First-principles data

| Compound | Symmetry | Case | experiment | Theory | Remark | Result |
|---|---|---|---|---|---|---|
| Ga2AlPAs2(11-20) | P3m1, trigonal | 6.0 Å thick layer | - | PBE+D3(BJ) | doubtful: it includes the strain energy of another functional's geometry | surface formation energy 0.96 J m-2 |
| MgO | Fm-3m | (110) surface, 13.4 Å film | MgO (Fm-3m): ionisation energy = 6.7 eV (MIES) | PBEsol | - | valence band maximum below the vacuum level 4.67 eV |
| MgZn3O4(010) | Amm2, orthorhombic | 11.7 Å thick layer | - | PBEsol | - | surface formation energy 2.82 J m-2 |
| HfVS4 | P-3m1, trigonal | Ta_Hf, 1 of 4 replaced | - | PET-OMat-S (machine-learned potential) | doubtful: it includes the strain energy of another functional's geometry | substitution energy E_sub 1.27 eV |
| zinc-blende SiGe | F-43m | (110) surface, 3.9 Å film, hydrogen-capped | - | r2SCAN | - | centre-to-centre vertical distance between the film's highest and lowest atoms other than hydrogen 1.924 Å; minimum interatomic distance excluding H atoms 2.384 Å |
| chalcopyrite CuGaSe2 | I-42d | (110) surface, 8.0 Å film | - | PBE | - | surface formation energy 0.32 J m-2 |
| SiH | P-3m1 | sheet, 1 layer | - | rev-vdW-DF2 | - | valence band maximum below the vacuum level 5.30 eV |
| TiSnS2Se2 | P2/m, monoclinic | 2D sheet, 2 ML | - | PBE+D3(BJ) | - | cleavage energy Ecl 0.40 J m-2 |
| Ta3Mo | Fm-3m | - | - | EAM (force field) | - | average volume per atom 17.3 Å³/atom |
| Ba2Ge | Pnma | - | a = 8.38, b = 5.48, c = 10.04 Å (diffraction, on the paper's own axes) | r2SCAN | - | a 8.475 Å; unit cell dimension b 5.439 Å; c-axis length 10.13 Å |
| WTeS | C2/m, monoclinic | 2D sheet, 2 ML | - | rev-vdW-DF2 | - | calculated minimum direct energy gap 1.133 eV |
| PdS2 (palladium disulfide) | Pbca, orthorhombic | - | - | LDA | doubtful | electronic density of states near the Fermi level (within about 0.4 eV) 0.204 states/eV per atom |
| HfZrN2 | P-3m1 | - | - | r2SCAN | - | electronic density of states near the Fermi level (within about 0.4 eV) 0.248 states/eV per atom |
| ScAlAs2(11-20) | R-3m, rhombohedral | 3.8 Å thick layer | - | PBE | - | ⟨dNN⟩ 2.494 Å; distance between the top and bottom atomic planes of the slab 2.399 Å; shortest interatomic distance 2.451 Å |
| BaMn2Sb2(101) | I4/mmm, tetragonal | 8.4 Å thick layer | - | PBE | not the ground state | magnetization M 0.84 Bohr magnetons per atom |
| MnCoSi | Pnma | - | - | PBEsol | - | magnetization M 1.10 Bohr magnetons per atom |
| RhAl3 | Pm-3m, cubic | V_Al⁰, 32-atom supercell | - | PBE | - | electronic density of states near the Fermi level (within about 0.4 eV) 0.294 states/eV per atom |
| Ga3Al2As2Sb3 | Cm, monoclinic | V_Al⁰ (next to 3 As and 1 Sb), relative to the pure elements, supercell of 30 atoms | - | PBE | doubtful: it includes the strain energy of another functional's geometry | formation energy 2.93 eV |
| ZrTiSi4(010) | Amm2, orthorhombic | 7.2 Å thick layer | - | LDA | - | work function Φ 4.59 eV |
| LaYRu6B4 | P6/mmm, hexagonal | - | - | MACE-MPA-0 (machine-learned potential) | - | K0 180 GPa |
| TaSiC2 | R3m, rhombohedral | P_C (next to 3 Si and 1 Ta), 1 of 14 replaced | - | PBEsol | - | a 3.216 Å; c-axis length 16.82 Å; avg. dopant–NN distance (4 neighbors) 2.296 Å; atomic volume change ΔΩ/Ω0 3.158 % |
| WMoTe4 | Cm, monoclinic | 2D sheet, 3 ML | - | PBE0@PBE | doubtful | conduction band minimum below the vacuum level 3.30 eV |
| HfTaSi2 | P4/mmm, tetragonal | Hf_Ta⁰, 32-atom supercell | - | PBEsol | - | electronic density of states near the Fermi level (within about 0.4 eV) 0.485 states/eV per atom |
| Zn2GeSiN4 | Pc | - | - | PBEsol | - | Hill-averaged shear modulus GH 107.6 GPa; Hill-averaged Young's modulus 272.4 GPa; Poisson's ratio (Hill) 0.266 |
| tetragonal tin(II) oxide | - | 2D sheet, 3 ML | - | r2SCAN+rVV10 | - | ⟨dNN⟩ 2.221 Å; geometric thickness (center to center of the outermost atoms) 11.93 Å; average layer-to-layer distance 4.798 Å |
| HfTiV2O8 | P1, triclinic | - | - | r2SCAN | - | D_calc 6.016 g/cm³; ⟨dNN⟩ 1.861 Å; a 4.610 Å; unit cell dimension b 4.949 Å; c-axis length 5.520 Å; mean nearest-neighbour (NN) distance of hafnium for a coordination number of 7 2.218 Å |
| TiSiO4 (titanium orthosilicate) | P21, monoclinic | (001) face, 4.8 Å thick layer | - | AM05 | doubtful: it includes the strain energy of another functional's geometry | surface formation energy 1.21 J m-2 |
| In5PAs4(11-20) | R3m, rhombohedral | 6.4 Å thick layer | - | r2SCAN | - | surface formation energy 0.63 J m-2 |
| ZrTi2GeO8 | Pm, monoclinic | V_O⁰ (site 7 of 8), relative to the pure elements, supercell of 24 atoms | - | r2SCAN+rVV10 | doubtful: it includes the strain energy of another functional's geometry | formation energy 6.26 eV |
| Bi2Te3 (dibismuth tritelluride) | R-3m, rhombohedral | 2D sheet, 2 ML | - | PBE+D3(BJ) | - | cleavage energy Ecl 0.46 J m-2 |
| Pt2Ga3 | - | (0001) slab, roughly 10 Å in thickness, outermost Ga sites occupied by Ge | - | PBEsol | - | electronic density of states near the Fermi level (within about 0.2 eV) 0.477 states/eV per atom |
| SiPb | P63mc | - | - | PBE+D3(BJ) | doubtful | electronic density of states near the Fermi level (within about 0.2 eV) 0.064 states/eV per atom |